We ran MS-PBEl on AlSb (at 1 GPa) and found that its theoretical direct gap E$_g$,dir is 2.045 eV. As measured, AlSb (F-43m) at ambient pressure has a smallest direct gap of 2.3 eV.

We ran r2SCAN on WNi3 (space group Pm-3m) (remark: without LO-TO splitting) and found that its highest-frequency Γ mode without LO–TO splitting is 237 cm^-1.

When L12 Ni$_3$Ge (-1.5% biaxial strain in the (111) plane) is calculated with LDA+SOC, the mean carrier speed at the Fermi energy is 1.452 10⁵ m/s.

We ran HSE06 on Sr$_2$SnTe$_3$ (space group C2/m) and found that its theoretical VBM–CBM gap is 1.85 eV.